DFT results

| crystal | space group | system | expt. | theory | result |
|---|---|---|---|---|---|
| Ta2ScYO8 | P2 | (001) in-plane biaxial strain of +1.6% | - | PBEsol | atomic volume 12.3 A^3/atom |
| ordered Cd0.5Zn0.5GeO3 | R3 | constrained to the CdZnSn2O6 lattice | - | AM05 | calculated minimum direct band gap 1.033 eV |
| Sc2O3 (scandium oxide) | R-3c | - | Sc2O3 (Ia-3): volume = 11.80 Å³/atom (diffraction) | PET-OMat-S+D3(BJ) (machine-learned potential) | atomic volume 11.7 A^3/atom |
| ordered PtS0.75Se1.25 | P3m1 | - | - | r²SCAN+D3(BJ) | unit cell dimension a 3.657 Å; c 20.89 Å; density ρ 8.725 g cm⁻³; average nearest-neighbour interatomic distance 2.463 Å; minimum distance from Se to its nearest neighbors 2.488 Å; largest Se–ligand distance in the first coordination shell 2.499 Å |
| RhRu2 | Cmcm | (100) in-plane biaxial strain of -3% | - | PBE | mean density of states in a window of roughly ±0.2 eV centred on EF 0.803 states/eV per atom |
| InAlAs2 | P4/mmm | - | - | PET-OMat-S (machine-learned potential) | bulk modulus 70 GPa |
| L12 Co3Ti | - | - | volume = 11.80 Å³/atom (diffraction) | SevenNet-0 (machine-learned potential) | atomic volume 11.7 A^3/atom |
| Pt3NiSi4 | Pm | (100) in-plane biaxial strain of +2% | - | SevenNet-0 (machine-learned potential) | E_strain 5.598 meV per atom; direction-averaged in-plane stress σip (positive for tension) 3.003 GPa |